Computed values

With DFT (LDA), we obtain for ZrW3Ge2 (I4mm, tetragonal) (remark: doubtful: it includes the strain energy of another functional's geometry) an E_f of -0.1 eV atom⁻¹.
With DFT (r2SCAN), we obtain for thortveitite (scandium disilicate) a frequency of the lowest Γ-point optical mode (negative values denote imaginary frequencies) of 139.4 1/cm, a κ_l,avg (300 K) of 10.28 W/(m·K) and a lattice thermal conductivity (κ_xx + κ_yy + κ_zz)/3 at 300 K with one isotope per element of 10.30 W/(m·K). Experimentally, it has a thermal conductivity of 9.3 W/(m K) (polycrystal, 295 K, steady-state thermoreflectance).
Calculations on cesium peroxide (Cmce, orthorhombic) with MACE-MPA-0 (machine-learned potential) yield an E_f of -1.1 eV atom⁻¹. In the lab, Cs2O2 (Immm) shows a formation enthalpy of -120.5 kcal/mol, or -1.306 eV/atom.
With hybrid DFT (HSE06), we obtain for Ti4ZnInN2 (P-6m2, hexagonal) a volume per atom of 14 Å³ per atom.
With hybrid DFT (HSE06), we obtain for InGa2AlSb4 (P-42m, tetragonal) a computed lowest direct band-gap energy E_dir of 0.768 eV.
With hybrid DFT (HSE06), we obtain for zinc-blende InP (F-43m) (+1% biaxial strain in the (110) plane) a volume per atom of 26 Å³ per atom. Experimentally, unstrained InP (F-43m) has a volume of 25.03 Å³/atom (diffraction).
With rev-vdW-DF2, we obtain for SnPb3S8 (R-3, rhombohedral) (remark: doubtful: it includes the strain energy of another functional's geometry) an E_f of -0.4 eV atom⁻¹.
With r²SCAN+D3(BJ), we obtain for Rb2K2Sr3CaP4 (Fmm2, orthorhombic) a volume per atom of 35 Å³ per atom.
With HSE06+D3(BJ), we obtain for Ga4Te3Se (Pm, monoclinic) a computed lowest direct band-gap energy E_dir of 1.039 eV.
With DFT-PBEsol, we obtain for HgAl4Sb4S (R3m, rhombohedral) an orientationally averaged effective hole mass (harmonic average) of 0.154 m_e.
With DFT-PBEsol, we obtain for SrMg2Zr3N6 (C2/m) (remark: doubtful) a static k value of 145.
With DFT-PBEsol, we obtain for Sc5C3N (P63mc) (+3% shear strain between [0001] and [1-100]) (remark: doubtful: differences from other cells or methods may come from unequal k-meshes, smearings or other settings; without LO-TO splitting) an ω_max(Γ) of 636 1/cm.